{"formula": "Y3MgIr2PtZn2", "sg": "Amm2, no. 38", "xc": "r2SCAN meta-GGA", "elastic shear modulus [GPa]": 36.9, "elastic modulus [GPa]": 99.7, "Poisson's ratio σ": 0.35, "density ρ [g/cm3]": 9.44, "bulk modulus of elasticity [GPa]": 110, "universal elastic anisotropy (A_U)": 0.60}
{"formula": "La4Co4Ga", "sg": "C2/m, no. 12", "xc": "r2SCAN meta-GGA", "elastic shear modulus [GPa]": 14.1, "elastic modulus [GPa]": 39.0, "Poisson's ratio σ": 0.38, "density ρ [g/cm3]": 7.18, "bulk modulus of elasticity [GPa]": 50.6, "universal elastic anisotropy (A_U)": 1.3}
{"formula": "Ba4PdP2", "sg": "I-42d, no. 122", "xc": "r²SCAN+rVV10", "elastic shear modulus [GPa]": 19.0, "elastic modulus [GPa]": 48.1, "Poisson's ratio σ": 0.26, "density ρ [g/cm3]": 5.21, "bulk modulus of elasticity [GPa]": 34.1, "universal elastic anisotropy (A_U)": 0.46}
{"formula": "LaAgTeSe", "sg": "P21/c", "xc": "r²SCAN+rVV10", "elastic shear modulus [GPa]": 25.2, "elastic modulus [GPa]": 66.1, "Poisson's ratio σ": 0.31, "density ρ [g/cm3]": 7.09, "bulk modulus of elasticity [GPa]": 56.7, "universal elastic anisotropy (A_U)": 0.55}
{"formula": "Ba3Mg2Au4Zn2", "sg": "P-3m1, no. 164", "xc": "r2SCAN meta-GGA", "elastic shear modulus [GPa]": 8.6, "elastic modulus [GPa]": 24.1, "Poisson's ratio σ": 0.41, "density ρ [g/cm3]": 7.43, "bulk modulus of elasticity [GPa]": 41.7, "universal elastic anisotropy (A_U)": 1.3}
{"formula": "Pt5GeSb", "sg": "P4/mmm", "xc": "r2SCAN meta-GGA", "elastic shear modulus [GPa]": 28.4, "elastic modulus [GPa]": 81.4, "Poisson's ratio σ": 0.43, "density ρ [g/cm3]": 16.4, "bulk modulus of elasticity [GPa]": 197, "universal elastic anisotropy (A_U)": 4.5}
{"formula": "W2Mn3Fe", "sg": "P6_3/mmc, no. 194", "xc": "r2SCAN meta-GGA", "elastic shear modulus [GPa]": 130, "elastic modulus [GPa]": 313, "Poisson's ratio σ": 0.21, "density ρ [g/cm3]": 12.5, "bulk modulus of elasticity [GPa]": 177, "universal elastic anisotropy (A_U)": 0.03}
{"formula": "Y6Zn5Sn", "sg": "Immm", "xc": "r2SCAN meta-GGA", "elastic shear modulus [GPa]": 38.3, "elastic modulus [GPa]": 96.3, "Poisson's ratio σ": 0.26, "density ρ [g/cm3]": 5.81, "bulk modulus of elasticity [GPa]": 65.7, "universal elastic anisotropy (A_U)": 0.77}
{"formula": "Sr2IrCuIn4", "sg": "Amm2, no. 38", "xc": "r2SCAN meta-GGA", "elastic shear modulus [GPa]": 29.2, "elastic modulus [GPa]": 74.1, "Poisson's ratio σ": 0.27, "density ρ [g/cm3]": 7.61, "bulk modulus of elasticity [GPa]": 50.6, "universal elastic anisotropy (A_U)": 0.74}
{"formula": "C10H14Cu2I2N4Se2", "sg": "P21/c", "xc": "r²SCAN+rVV10", "elastic shear modulus [GPa]": 10.4, "elastic modulus [GPa]": 26.3, "Poisson's ratio σ": 0.27, "density ρ [g/cm3]": 3.04, "bulk modulus of elasticity [GPa]": 18.6, "universal elastic anisotropy (A_U)": 0.50}
{"formula": "body-centered cubic Na", "experimental value": "shear modulus 2.53 GPa (bcc, 298 K), Young's modulus 6.8 GPa (bcc, 298 K), Poisson's ratio 0.361 (Voigt-Reuss-Hill average of measured elastic constants), density 0.97 g/cm³ (bcc), bulk modulus 6.8 GPa (isothermal)", "xc": "r2SCAN meta-GGA", "elastic shear modulus [GPa]": 2.9, "elastic modulus [GPa]": 7.8, "Poisson's ratio σ": 0.33, "density ρ [g/cm3]": 1.01, "bulk modulus of elasticity [GPa]": 7.7, "universal elastic anisotropy (A_U)": 7.5}
{"formula": "Zr4Au3In", "sg": "P4/mmm, no. 123", "xc": "r2SCAN meta-GGA", "elastic shear modulus [GPa]": 46.2, "elastic modulus [GPa]": 122, "Poisson's ratio σ": 0.32, "density ρ [g/cm3]": 11, "bulk modulus of elasticity [GPa]": 113, "universal elastic anisotropy (A_U)": 1.1}
{"formula": "SrAu(SeO3)2", "sg": "C2/c, no. 15", "xc": "r2SCAN meta-GGA", "elastic shear modulus [GPa]": 15.6, "elastic modulus [GPa]": 42.2, "Poisson's ratio σ": 0.35, "density ρ [g/cm3]": 5.39, "bulk modulus of elasticity [GPa]": 40.7, "universal elastic anisotropy (A_U)": 1.8}
{"formula": "Mo4ZnGeC2", "sg": "P-6m2, no. 187", "xc": "r2SCAN meta-GGA", "elastic shear modulus [GPa]": 106, "elastic modulus [GPa]": 273, "Poisson's ratio σ": 0.28, "density ρ [g/cm3]": 8.57, "bulk modulus of elasticity [GPa]": 208, "universal elastic anisotropy (A_U)": 0.39}
{"formula": "La6NiBi2", "sg": "P-62m, no. 189", "xc": "r²SCAN+rVV10", "elastic shear modulus [GPa]": 20.8, "elastic modulus [GPa]": 54.1, "Poisson's ratio σ": 0.30, "density ρ [g/cm3]": 7.61, "bulk modulus of elasticity [GPa]": 44.8, "universal elastic anisotropy (A_U)": 0.16}
{"formula": "Ba5Mg18Si13", "sg": "P-62m", "xc": "r2SCAN meta-GGA", "elastic shear modulus [GPa]": 40.6, "elastic modulus [GPa]": 97.1, "Poisson's ratio σ": 0.20, "density ρ [g/cm3]": 3.02, "bulk modulus of elasticity [GPa]": 53.1, "universal elastic anisotropy (A_U)": 0.00}
{"formula": "FeIn2TiO6", "sg": "P1, no. 1", "xc": "r²SCAN+U", "elastic shear modulus [GPa]": 59.1, "elastic modulus [GPa]": 159, "Poisson's ratio σ": 0.34, "density ρ [g/cm3]": 6.12, "bulk modulus of elasticity [GPa]": 166, "universal elastic anisotropy (A_U)": 0.35}
{"formula": "Sr2Cu5Al5", "sg": "Amm2, no. 38", "xc": "r2SCAN meta-GGA", "elastic shear modulus [GPa]": 43.0, "elastic modulus [GPa]": 108, "Poisson's ratio σ": 0.26, "density ρ [g/cm3]": 4.76, "bulk modulus of elasticity [GPa]": 74.8, "universal elastic anisotropy (A_U)": 0.39}
{"formula": "Ba3Ag8In3", "sg": "C2/m", "xc": "r2SCAN meta-GGA", "elastic shear modulus [GPa]": 15.8, "elastic modulus [GPa]": 42.7, "Poisson's ratio σ": 0.35, "density ρ [g/cm3]": 7.41, "bulk modulus of elasticity [GPa]": 46.1, "universal elastic anisotropy (A_U)": 0.62}
{"formula": "AgTi2Te4", "sg": "P-1, no. 2", "xc": "r²SCAN+rVV10", "elastic shear modulus [GPa]": 22.0, "elastic modulus [GPa]": 57.0, "Poisson's ratio σ": 0.30, "density ρ [g/cm3]": 6.54, "bulk modulus of elasticity [GPa]": 46.1, "universal elastic anisotropy (A_U)": 0.60}
{"formula": "Pb(SCN)Cl", "sg": "Pnma, no. 62", "xc": "r2SCAN meta-GGA", "elastic shear modulus [GPa]": 14.6, "elastic modulus [GPa]": 37.9, "Poisson's ratio σ": 0.30, "density ρ [g/cm3]": 4.74, "bulk modulus of elasticity [GPa]": 29.9, "universal elastic anisotropy (A_U)": 0.50}
{"formula": "Sr2Ir4InSb3", "sg": "P-4m2", "xc": "r2SCAN meta-GGA", "elastic shear modulus [GPa]": 41.1, "elastic modulus [GPa]": 111, "Poisson's ratio σ": 0.35, "density ρ [g/cm3]": 10.8, "bulk modulus of elasticity [GPa]": 120, "universal elastic anisotropy (A_U)": 0.10}
{"formula": "Ba2MnNbO6", "sg": "I4/mmm, no. 139", "xc": "r²SCAN+U", "elastic shear modulus [GPa]": 87.8, "elastic modulus [GPa]": 219, "Poisson's ratio σ": 0.25, "density ρ [g/cm3]": 6.39, "bulk modulus of elasticity [GPa]": 138, "universal elastic anisotropy (A_U)": 0.38}
{"formula": "Fe2V4O13", "sg": "P2_1/c, no. 14", "experimental value": "Fe2V4O13 (phase not stated): density 3.12 g/cm³ (crystalline phase)", "xc": "r²SCAN+U", "elastic shear modulus [GPa]": 29.6, "elastic modulus [GPa]": 71.4, "Poisson's ratio σ": 0.20, "density ρ [g/cm3]": 3.09, "bulk modulus of elasticity [GPa]": 36.8, "universal elastic anisotropy (A_U)": 1.0}
{"formula": "LiScSi2O6", "sg": "C2/c, no. 15", "experimental value": "bulk modulus 111 GPa (clinopyroxene HT-C2/c)", "xc": "r2SCAN meta-GGA", "elastic shear modulus [GPa]": 66.1, "elastic modulus [GPa]": 166, "Poisson's ratio σ": 0.25, "density ρ [g/cm3]": 3.07, "bulk modulus of elasticity [GPa]": 108, "universal elastic anisotropy (A_U)": 0.80}
{"formula": "AuIn5S8", "sg": "F-43m, no. 216", "xc": "r2SCAN meta-GGA", "elastic shear modulus [GPa]": 22.2, "elastic modulus [GPa]": 60.9, "Poisson's ratio σ": 0.37, "density ρ [g/cm3]": 5.33, "bulk modulus of elasticity [GPa]": 76.6, "universal elastic anisotropy (A_U)": 1.4}
{"formula": "Ca2BiAlO6", "sg": "P2_1/c, no. 14", "xc": "r2SCAN meta-GGA", "elastic shear modulus [GPa]": 87.1, "elastic modulus [GPa]": 221, "Poisson's ratio σ": 0.27, "density ρ [g/cm3]": 5.84, "bulk modulus of elasticity [GPa]": 160, "universal elastic anisotropy (A_U)": 0.14}
{"formula": "LaAgGa3", "sg": "I-4m2, no. 119", "xc": "r2SCAN meta-GGA", "elastic shear modulus [GPa]": 45.3, "elastic modulus [GPa]": 115, "Poisson's ratio σ": 0.27, "density ρ [g/cm3]": 7.41, "bulk modulus of elasticity [GPa]": 81.4, "universal elastic anisotropy (A_U)": 0.11}
{"formula": "NiTi3V2(PO4)6", "sg": "R3", "xc": "r²SCAN+U", "elastic shear modulus [GPa]": 66.1, "elastic modulus [GPa]": 171, "Poisson's ratio σ": 0.29, "density ρ [g/cm3]": 3.32, "bulk modulus of elasticity [GPa]": 137, "universal elastic anisotropy (A_U)": 0.05}
{"formula": "Sc2WSi2", "sg": "P4/mbm", "xc": "r2SCAN meta-GGA", "elastic shear modulus [GPa]": 102, "elastic modulus [GPa]": 246, "Poisson's ratio σ": 0.21, "density ρ [g/cm3]": 6.43, "bulk modulus of elasticity [GPa]": 137, "universal elastic anisotropy (A_U)": 0.26}
{"formula": "MoSeS", "sg": "P-3m1, no. 164", "xc": "r²SCAN+rVV10", "elastic shear modulus [GPa]": 36.9, "elastic modulus [GPa]": 90.1, "Poisson's ratio σ": 0.22, "density ρ [g/cm3]": 5.93, "bulk modulus of elasticity [GPa]": 39.8, "universal elastic anisotropy (A_U)": 4.8}
{"formula": "Ba2ZrO4", "sg": "Pbam, no. 55", "xc": "r2SCAN meta-GGA", "elastic shear modulus [GPa]": 44.2, "elastic modulus [GPa]": 116, "Poisson's ratio σ": 0.32, "density ρ [g/cm3]": 6.00, "bulk modulus of elasticity [GPa]": 105, "universal elastic anisotropy (A_U)": 0.91}